{"compound": "TiReGe", "space_group": "P-62m", "system": "uniaxial strain ∥ [11-20]: +2%", "method": "r²SCAN", "mean transverse strain ε_trans [%]": -0.625}
{"compound": "CdZnSSe", "space_group": "P3m1", "method": "DFT-LDA", "average volume per atom [Å³ per atom]": 22.9}
{"compound": "LiZnP", "space_group": "F-43m", "system": "on the lattice of LiZnAs", "method": "MACE-MPA-0 (machine-learned potential)", "longitudinal sound speed in the polycrystalline material [km s⁻¹]": 4.962, "polycrystalline shear wave velocity [km s⁻¹]": 3.078, "Debye temperature (elastic) [K]": 386.3}
{"compound": "zinc blende SiGe", "system": "at 6 GPa", "method": "GFN1-xTB (tight binding)", "remark": "without LO-TO splitting", "top zone-centre optical mode [cm⁻¹]": 375, "measured": "Si0.5Ge0.5 (diamond-type random alloy, Fd-3m): highest zone-centre phonon = 490 cm⁻¹ (film, 300 K, Raman scattering)"}
{"compound": "CdI2-type VTe2", "method": "LDA (VWN)", "magnetic moment per atom [μ_B/atom]": 0.00}
{"compound": "CsCl-type TiZn", "method": "GGA-PBEsol", "average volume per atom [Å³ per atom]": 14.9}
{"compound": "In4GaAlN6", "space_group": "Cm", "method": "revPBE", "directionally averaged hole effective mass (harmonic mean) [mₑ]": 0.151}
{"compound": "HfMoN2", "space_group": "P-3m1", "method": "AM05", "remark": "doubtful: it includes the strain energy of another functional's geometry", "heat of formation [eV per atom]": -0.96}
{"compound": "akimotoite (MgSiO3)", "space_group": "R-3", "method": "HSE06@PBE", "calculated energy band gap [eV]": 7.67, "measured": "MgSiO3 (enstatite, Pbca): band gap = 8.8 eV (300 K, normal-incidence specular reflectance)"}
{"compound": "Zn3S2Se", "space_group": "P3m1", "method": "PET-OMAD-S (machine-learned potential)", "frequency of the lowest Γ-point optical mode (negative values denote imaginary frequencies) [cm⁻¹]": 51.88}
{"compound": "Na3AsSe4", "space_group": "P-421c", "system": "+0.75% biaxial strain in the (001) plane", "method": "PET-OMat-S (machine-learned potential)", "average volume per atom [Å³ per atom]": 26.1}
{"compound": "Mn2PdZn", "space_group": "P4/mmm", "system": "on the lattice of Mn2AuZn", "method": "GGA-PBE", "mean nearest-neighbor separation [Å]": 2.710, "average distance from the Pd site to its 14 nearest neighbors [Å]": 2.903}
{"compound": "HgBe2S3", "space_group": "P63mc", "method": "GGA-PBE", "bulk elastic modulus [GPa]": 72}
{"compound": "GeSb2S2Te2", "space_group": "R3m", "method": "rev-vdW-DF2", "heat of formation [eV per atom]": -0.03}
{"compound": "ZnCr2O4", "space_group": "I41/amd", "system": "+2.25% equibiaxial strain in (001)", "method": "TASK", "largest single-site spin moment (m_max) [Bohr magnetons]": 2.847}
{"compound": "InGa3N4", "space_group": "Pm", "system": "+2% strain along [010], no Poisson relaxation", "method": "DFT-LDA", "electron effective mass m* [mₑ]": 0.09}
{"compound": "Zr2NbN3", "space_group": "Immm", "method": "PET-MAD-S 1.6 (machine-learned potential)", "average volume per atom [Å³ per atom]": 11.7}
{"compound": "CdHgZnTe3", "space_group": "P3m1", "system": "-3.6% equibiaxial strain in (0001)", "method": "GGA-PBE", "frequency of the lowest Γ-point optical mode (negative values denote imaginary frequencies) [cm⁻¹]": -25.36}
{"compound": "HfSiO4", "space_group": "P-6m2", "method": "HSEsol", "calculated Eg (direct) [eV]": 6.383}
{"compound": "SnSi5C6", "space_group": "R3", "method": "GW (G₀W₀@PBEsol)", "calculated Eg (direct) [eV]": 3.465}
{"compound": "TiO2(B)", "system": "+1.2% equibiaxial strain in (010)", "method": "MACE-MPA-0 (machine-learned potential)", "average volume per atom [Å³ per atom]": 12.5, "measured": "unstrained TiO2 (P42/mnm): volume = 10.39 Å³/atom (300 K, diffraction)"}
{"compound": "Co2NiSi6", "space_group": "P-3m1", "system": "+2.4% strain along [0001], no Poisson relaxation", "method": "GGA-PBE", "mean nearest-neighbor separation [Å]": 2.334, "shortest Si–neighbor distance in the first coordination shell [Å]": 2.322, "longest Si bond length in the first coordination shell [Å]": 2.719}
{"compound": "Mo2Se3Te", "space_group": "P3m1", "system": "+1% strain along [11-20], no Poisson relaxation", "method": "PBE+D3(BJ)", "mean nearest-neighbor separation [Å]": 2.562, "shortest Se–neighbor distance in the first coordination shell [Å]": 2.528, "longest Se bond length in the first coordination shell [Å]": 2.546}
{"compound": "CoNiCu2", "space_group": "P4mm", "method": "PET-OMat-S (machine-learned potential)", "remark": "without LO-TO splitting", "top zone-centre optical mode [cm⁻¹]": 277}
{"compound": "Co5Pd2", "space_group": "C2/m", "method": "GGA-PBEsol", "mean density of states in a window of roughly ±0.2 eV centred on EF [states/eV per atom]": 1.049, "spin polarisation of the electronic states near the Fermi level [%]": -70.82, "largest single-site spin moment (m_max) [Bohr magnetons]": 1.783}
{"compound": "B2 KBr", "method": "optB86b-vdW", "electron effective mass m* [mₑ]": 0.33, "measured": "KBr (Fm-3m): electron mass = 0.7 m_e (polaron mass, cyclotron resonance)"}
{"compound": "FeCuMn4O8", "space_group": "F-43m", "method": "GGA-PBE", "remark": "not the ground state; doubtful: it includes the strain energy of another functional's geometry", "heat of formation [eV per atom]": -1.55}
{"compound": "Ti4Ta2CN", "space_group": "P-3m1", "method": "DFT-LDA", "heat of formation [eV per atom]": -0.79}
{"compound": "K4PI", "space_group": "R-3m", "method": "r²SCAN", "frequency of the lowest Γ-point optical mode (negative values denote imaginary frequencies) [cm⁻¹]": 42.99}
{"compound": "ScSbSe3", "space_group": "R3m", "method": "PET-OMAD-S (machine-learned potential)", "average volume per atom [Å³ per atom]": 24.6}
{"compound": "HfZr2TiSi4", "space_group": "Pmm2", "system": "at 12 GPa", "method": "r²SCAN", "lattice parameter a [Å]": 3.762, "unit-cell edge length b [Å]": 7.614, "unit cell dimension c [Å]": 4.353, "ρ [g/cm³]": 6.940, "mean nearest-neighbor separation [Å]": 2.663, "shortest Hf–neighbor distance in the first coordination shell [Å]": 2.713}
{"compound": "Ti3CoPd2Ge3", "space_group": "Amm2", "system": "+2% strain along [001], no Poisson relaxation", "method": "PET-MAD-S 1.6 (machine-learned potential)", "strain energy Es [meV/atom]": 4.532, "uniaxial tensile stress (negative in compression) [GPa]": 4.662}